{"compound": "KBICl₃", "space_group": "P2₁", "method": "r2SCAN+rVV10", "computed direct gap Eg^dir [eV]": 4.75}
{"compound": "Bi2Mn12O25", "space_group": "I4/m", "method": "r2SCAN+U", "heat of formation [eV/atom]": -1.8}
{"compound": "Ru (substrate)/Co₂/Rh₁ (cap) strained by +0.5%", "method": "GGA-PBEsol", "strain energy per unit area of the magnetic layer and its cap [J/m2]": 1.23}
{"compound": "BaCe₄Rh₅", "space_group": "Cmcm", "method": "GGA-PBE", "heat of formation [eV/atom]": -0.6}
{"compound": "Ni₃BiSb₂Te", "space_group": "P3m1", "method": "r²SCAN", "heat of formation [eV/atom]": -0.2}
{"compound": "Ca₂IrBe", "space_group": "P3̄m1", "method": "r²SCAN", "volume per atom [Å3/atom]": 22}
{"compound": "AcSBr", "space_group": "Pca2₁", "method": "r2SCAN+rVV10", "D_calc [g/cm³]": 5.83, "ΔE vs. competing phases [meV/atom]": 4, "atomisation energy per atom [eV/atom]": 5.28}
{"compound": "bismoclite (BiOCl)", "method": "HSE", "computed direct gap Eg^dir [eV]": 4.11, "lab value": "smallest direct gap = 3.5 eV (298 K, optical absorption)"}
{"compound": "GdBeB", "space_group": "P-6m2", "method": "r²SCAN", "volume per atom [Å3/atom]": 15}
{"compound": "ScNiB₄", "space_group": "Cmmm", "method": "GGA-PBE", "D_calc [g/cm³]": 4.62, "ΔE vs. competing phases [meV/atom]": -56, "atomisation energy per atom [eV/atom]": 6.21, "electronic density of states at the Fermi level N(EF) [per eV per atom]": 0.33}
{"compound": "ThBe₂", "space_group": "P6/mmm", "method": "r²SCAN", "D_calc [g/cm³]": 7.71, "ΔE vs. competing phases [meV/atom]": 226, "atomisation energy per atom [eV/atom]": 4.41, "electronic density of states at the Fermi level N(EF) [per eV per atom]": 1.17}
{"compound": "PaAlSi2", "space_group": "P-3m1", "system": "(0001) surface", "method": "r²SCAN", "Ea(H₂(g) dissociative adsorption, r2SCAN) [eV]": 0.83, "r2SCAN transition-state energy for H₂ dissociation [eV]": 0.83, "r2SCAN energy of H₂ fragments coadsorbed on neighboring sites [eV]": -0.66}
{"compound": "HF with trifluoroacetic acid, 150 °C, 15000 Pa", "method": "PySCF (B3LYP, small basis)", "remark": "the pressure is the additive's, beside 1,000 Pa of HF", "transition-state energy with the helper on nitride [eV]": -0.44, "additive's share of the nitride etching rate": 1, "additive-assisted transition-state energy on oxide [eV]": 0.11, "base-10 logarithm of the etch rate of the nitride in nm/min": -0.10, "log₁₀(selectivity for nitride)": 5.85}
{"compound": "SrPdSb", "space_group": "Pnma", "system": "(101) surface", "method": "r2SCAN+rVV10", "E_vac − EF [eV]": 2.6}
{"compound": "SnSe, doped with 10^18.85 cm⁻³ Na, grown at 700 °C with anion share 1", "method": "VASP (PBEsol with hybrid band edges)", "remark": "in holes, at the solubility limit", "log10 of the maximum achievable doping in cm⁻³": 20.44}
{"compound": "NbO₂Br", "space_group": "Cmcm", "method": "r2SCAN+rVV10", "computed bandgap energy [eV]": 1.3}
{"compound": "BeZr6Cl12", "space_group": "R-3", "method": "r2SCAN+rVV10", "volume per atom [Å3/atom]": 23}
{"compound": "double perovskite Ba₂ZnUO₆", "method": "r²SCAN", "volume per atom [Å3/atom]": 15}
{"compound": "AcS", "space_group": "Fm3̄m", "method": "r²SCAN", "area-averaged γ of the equilibrium crystal shape (ECS) [J/m2]": 0.63, "flatness of the equilibrium crystal shape": 1, "elongation of the equilibrium morphology": 1, "ΔEf (5 nm particle) [eV/atom]": -2.133}
{"compound": "KTaN₂", "space_group": "P4/nmm", "method": "HSE", "computed bandgap energy [eV]": 1.0, "lab value": "KTaN2 (Pbca): band gap = 2.5 eV (powder, diffuse reflectance)"}
{"compound": "NaCl-type RuH", "method": "r2SCAN+rVV10", "heat of formation [eV/atom]": 0.1}
{"compound": "ZrCuGe", "space_group": "Pnma", "method": "r²SCAN", "net magnetic moment μ [Bohr magnetons per atom]": 0.0}
{"compound": "Li3CdTaO5", "space_group": "P-1", "method": "r2SCAN+rVV10", "net magnetic moment μ [Bohr magnetons per atom]": 0.0}
{"compound": "GaAlTe₅(100) surface", "space_group": "I4̄", "system": "against: TiO2", "method": "band alignment in G0W0 (on r2SCAN's bands)", "G0W0 hole injection barrier from rutile TiO₂ [eV]": -1.66, "lowest carrier injection barrier from rutile-phase TiO₂ in one-shot GW [eV]": -1.66}